Simulation summary

Ag2RuZr [P4/mmm] was studied in PET-OMat-S (machine-learned potential), where its K0 equals 145 GPa.

Rb2HfClBr5 [I4mm] was studied in MS1, where its V/N equals 35.5 Å³/atom.

Within SCAN, Li2ThSnSe4 [P2/m] is found to have a calculated energy gap of 1.17 eV.

Measurements on Fe3Se4 (C2/m) at ambient pressure find a volume of 17.70 Å³/atom (diffraction). Within SOGGA11, Fe3Se4 [Fd-3m] (at 5 GPa) (remark: doubtful) is found to have a V/N of 16.8 Å³/atom.

Pt2Se6Ti [P-3m1] (at 8 GPa) was studied in LDA (VWN), where its average DOS within approximately ±0.2 eV of the Fermi level equals 0.286 states/eV per atom.

Within DFT-r2SCAN, AlF6LiTl2 [Fm-3m] is found to have a calculated smallest direct gap of 4.866 eV.

CdMg2Te4Zn [R3m] was studied in DFT (LDA) (remark: doubtful: it includes the strain energy of another functional's geometry), where its formation energy from the elements equals -0.48 eV atom⁻¹.

Al2CuIrW2 [F222] was studied in DFT-PBEsol, where its lowest zone-centre optic mode frequency (negative when imaginary) equals 104.6 cm^-1, its λe-ph equals 0.384 and its conduction-electron mean free path at 300 K equals 5.471 nm.

Au4K4SSe2Te [Imm2] was studied in DFT-PBEsol, where its formation energy from the elements equals -0.65 eV atom⁻¹.

Within PET-OMAD-S (machine-learned potential), Al2Ga5P3Sb4 [R3m] (-3% biaxial strain in the (0001) plane) is found to have an elastic strain energy of 17.83 meV per atom and an average in-plane normal stress (+ tensile, − compressive) of -3.995 GPa.

In the lab, unstrained I (Cmce) shows a band gap of 1.3 eV. I [P2/c] (+2% biaxial strain in the (001) plane, other dimensions held) was studied in DFT (LDA), where its calculated smallest direct gap equals 0.806 eV.

BiGaO4 [Cmmm] (+4.5% shear strain between [100] and [001]) was studied in HISS, where its calculated energy gap equals 2.41 eV.

Au2GaMn [Fm-3m] was studied in DFT-PBEsol, where its formation energy from the elements equals -0.08 eV atom⁻¹.

Within SevenNet-l3i5 (machine-learned potential), Pb2SSe [I4_1/amd] (remark: without LO-TO splitting) is found to have a highest-frequency Γ mode without LO–TO splitting of 159 cm^-1.

Within r2SCAN+SOC, La2Sc [Cmcm] is found to have a V/N of 33.2 Å³/atom.

Within DFT-r2SCAN, Cd2Pb4S3SeTe2 [Cm] is found to have a conduction-band effective mass of 0.24 m_0.

Within r2SCAN+D3(BJ), Au6Hg2Pt3Zn [Cmm2] is found to have an average DOS within approximately ±0.4 eV of the Fermi level of 0.295 states/eV per atom and a mixing energy relative to PtAu2Zn and PtAu2Hg in the P4mm structure of 16.46 meV per atom.

Au3Si [P6_3/mmc] was studied in MACE-MPA-0 (machine-learned potential), where its V/N equals 17.6 Å³/atom.

MoTa8W3 [Immm] was studied in LDA (VWN), where its average DOS within approximately ±0.4 eV of the Fermi level equals 0.967 states/eV per atom.

Y6SbAs3Se2 [C2] was studied in PET-OMAD-S (machine-learned potential), where its V/N equals 24.3 Å³/atom.

In experiments on AlO3Sc (orthorhombic perovskite, Pnma), the bulk modulus is 218 GPa (298 K). AlO3Sc [Pmc2_1] was studied in DFT-PBEsol, where its K0 equals 198 GPa.

Within DFT-r2SCAN, Pd2CuIn [P4/mmm] is found to have an average DOS within approximately ±0.2 eV of the Fermi level of 0.235 states/eV per atom, an average band velocity magnitude at EF of 6.672 10⁵ m/s, a GH of 58.94 GPa, an aggregate Young's modulus Y (VRH) of 156.6 GPa, an elastic stiffness constant C11 of 207.4 GPa and an elastic stiffness constant C12 of 119.0 GPa.

Within DFT-PBEsol, Cd4SeTe5Zn2 [P3m1] is found to have a V/N of 31.0 Å³/atom.

N4NbTi2Zr [R3m] was studied in DFT-r2SCAN, where its average DOS within approximately ±0.2 eV of the Fermi level equals 0.396 states/eV per atom.

GeNb4Sn3Zr4 [Amm2] was studied in DFT-r2SCAN, where its formation energy from the elements equals -0.53 eV atom⁻¹.

Within optB86b-vdW, Ti3Si4C7 [R3m] is found to have a calculated smallest direct gap of 1.194 eV.

Se2Si [I-42d] was studied in DFT-PBEsol, where its average κL at 300 K equals 4.526 W/(m K), its in-plane (⊥ c) lattice thermal conductivity at 300 K equals 4.163 W/(m K), its c-axis κ_lat at 300 K equals 5.251 W/(m K) and its orientation-averaged phonon thermal conductivity at 300 K for isotopically pure material equals 4.702 W/(m K).

Hg2S5Sn2Zn [R3m] was studied in HISS+SOC, where its V/N equals 27.7 Å³/atom.

BaNi2P2 [I4/mmm] was studied in DFT-PBEsol (remark: without LO-TO splitting), where its highest-frequency Γ mode without LO–TO splitting equals 342 cm^-1.

Within DFT (LDA), MgCd2ZnSe4 [P-42m] is found to have a hole effective mass mh* harmonically averaged over directions of 0.206 m_0.

Within DFT-PBEsol, t-LaO4V is found to have an average ε∞ of 4.250, a static refractive index n(0) averaged over directions of 2.062 and a ne − no of 0.231.

Measurements on O2Pb (P42/mnm) find a volume of 13.88 Å³/atom (diffraction). Within r2SCAN+rVV10, O2Pb [I4/m] is found to have a V/N of 17.4 Å³/atom.